First-principles data

MgZn4O5 (space group C2/m, No. 12), +1.5% uniaxial deformation along [001] / HSE06@PBE / calculated direct band gap 3.564 eV; vs observed: Zn0.8Mg0.2O (alloy, Fm-3m): smallest direct gap 4.73 eV (film, abstract says band gap)
tetragonal WO3 (space group P4/nmm, No. 129) / PET-OMat-S (machine-learned potential) / mean atomic volume 14 Å3/atom; vs observed: volume 13.83 Å³/atom (diffraction)
W3Mo (space group R-3m), +2.4% biaxial strain in the (11-20) plane / r²SCAN / DOS near EF (about ±0.2 eV) 0.442 states/eV per atom / average Fermi velocity 7.791 10⁵ m/s / strain energy 28.80 meV per atom / half-trace of the in-plane stress tensor (compression negative) 11.57 GPa
ScTi3C4 (space group Cmmm, No. 65) / PBEsol / density ρ 4.716 g/cm^3 / average nearest-neighbor distance ⟨dNN⟩ 2.159 Å / a-axis length 6.186 Å / b lattice parameter 8.734 Å / lattice parameter c 3.084 Å / avg. NN distance at the C site (6 neighbors) 2.184 Å
ilmenite-type MgSiO3, ε_biax = +1.5% in the (0001) plane / r²SCAN (remark: without LO-TO splitting) / top zone-centre optical mode 780 cm^-1; vs observed: unstrained MgSiO3 (R-3): highest zone-centre phonon 802 cm⁻¹ (powder, 293 K, Raman spectroscopy)
Cd4S3Se (space group Pm, No. 6) / Stillinger-Weber (force field) / mean atomic volume 26 Å3/atom
ZrMoCS (space group P-6m2) / r²SCAN / DOS near EF (about ±0.2 eV) 0.479 states/eV per atom
CoAl (space group Pm-3m, No. 221), fixed RhAl cell / PBE / DOS near EF (about ±0.2 eV) 0.594 states/eV per atom / average Fermi velocity 2.679 10⁵ m/s / largest atomic spin magnetic moment 0.084 Bohr magnetons
AuSbSSe (space group R3m, No. 160) / PBE+D3 (remark: without LO-TO splitting) / top zone-centre optical mode 379 cm^-1
simple cubic Sb / PBE (remark: doubtful) / DOS near EF (about ±0.2 eV) 0.502 states/eV per atom
VReSe2S2, sheet, +1% uniaxial strain in its plane, at right angles to a shortest lattice vector, other dimensions held / PBEsol (remark: doubtful) / IP 5.4 eV
RhNi2Cu (space group Cmmm, No. 65) / LDA (remark: doubtful) / spin polarization near the Fermi level -9.74 %
Sr2Ga3Al5 (space group P2, No. 3) / PET-OMat-S (machine-learned potential) (remark: without LO-TO splitting) / top zone-centre optical mode 352 cm^-1
PbSiGe2 (space group P3m1, No. 156) / PBE / mean atomic volume 27 Å3/atom
Ba2InTaO6 (space group P4/mmm, No. 123) / MACE-MPA-0 (machine-learned potential) / lowest Γ-point phonon frequency excluding acoustic modes (imaginary reported as negative) -130.9 cm^-1
YScAlN3 (space group P3m1, No. 156) / RPBE / average electron effective mass 0.29 m₀